Calculated properties

| crystal | space group | case | method | remark | result | experimental value |
|---|---|---|---|---|---|---|
| ordered Mg₀.₅Zn₀.₅O | P4/mmm, no. 123 | (001) biaxial strain, ε = -1.5% | rigid-ion Morse (force field) | - | mean atomic volume 9.1 Å3/atom | - |
| cubic GaMn₃ | Fm3̄m, no. 225 | (001) biaxial strain, ε = -0.5% | PBE | not the ground state | magnetization M 0.97 Bohr magnetons per atom | GaMn3 (cubic D0_3, Fm-3m): saturation moment per atom 0.133 μB (film, 300 K, on V-buffered MgO, possible atomic disorder) |
| Ag₂TaTi | P2/m, no. 10 | - | PET-OMat-S (machine-learned potential) | - | G_VRH 34.17 GPa; Young's modulus (Voigt–Reuss–Hill average) 93.89 GPa; Poisson's ratio (Voigt–Reuss–Hill average) 0.374; longitudinal sound speed in the polycrystalline material 4.012 km s⁻¹; transverse acoustic velocity vT in polycrystalline form 1.800 km s⁻¹; Debye temperature derived from elastic moduli 232.8 K | - |
| Br₂Cl₃Cs₂IPb₂ | Pmm2, no. 25 | - | PBEsol | - | direction-averaged hole mass mh (harmonic mean) 0.199 m_0 | - |
| Pb2HfTiO6 | P4/mmm | - | r²SCAN | - | unit-cell parameter a 4.055 Å; c-axis length 8.022 Å; mass density 9.274 g/cm³; average distance from each atom to its closest neighbor 2.144 Å | - |
| Bi2InGaO6 | P-6m2 | at 3 GPa | PBEsol | - | electron band mass 0.38 m_0 | - |
| NPbSbZr | P3m1, no. 156 | - | PET-OMat-S (machine-learned potential) | - | enthalpy of formation -0.51 eV atom⁻¹ | - |
| V₄Zn₅ | I4/mmm, no. 139 | (001) biaxial strain, ε = -0.8% | MACE-MPA-0 (machine-learned potential) | - | total energy per atom referenced to zero strain 0.552 meV per atom; mean in-plane stress σ∥ (positive = tensile) -0.793 GPa | - |
| Ag₂AuNbO₄ | P6̄m2, no. 187 | constrained to the Na₂AuNbO₄ lattice | PBE | doubtful: the k-mesh, or the interpolation on it, may be too coarse | density of states N(E) averaged over approximately EF ± 0.2 eV 0.166 states/eV per atom | - |
| Cd2ZnSeTe2 | P3m1 | +1.5% biaxial strain in the (0001) plane | Stillinger-Weber (force field) | - | lowest optical-branch frequency at the BZ center (negative for an imaginary mode) 46.45 cm^-1 | - |
| α-CaF₂ | - | - | WC | - | lowest optical-branch frequency at the BZ center (negative for an imaginary mode) 255.7 cm^-1 | - |
| ordered SnS₁.₂₅Se₀.₇₅ | R3m, no. 160 | (0001) biaxial strain, ε = +1.6% | LDA | - | mean atomic volume 24.3 Å3/atom | - |
| Hf₂S₆Zr | P3̄m1, no. 164 | (0001) biaxial strain, ε = -1.5% | PBE+D3(BJ) | - | perpendicular strain ε⊥ along the (0001) normal 0.537 % | - |
| Si₆TiWZr | P2, no. 3 | (001) biaxial strain, ε = -0.75% | r²SCAN | - | longest W bond length in the first coordination shell 2.780 Å; perpendicular strain ε⊥ along the (001) normal 0.314 % | - |
| AlGa3P4 | R3m | - | PBEsol | - | electron band mass 0.33 m_0 | - |
| h-BN | P6₃/mmc, no. 194 | +2.4% strain applied along the [112̄0] axis | GFN1-xTB (tight binding) | - | mean atomic volume 9.3 Å3/atom | unstrained BN (P63/mmc): volume 9.04 Å³/atom (diffraction) |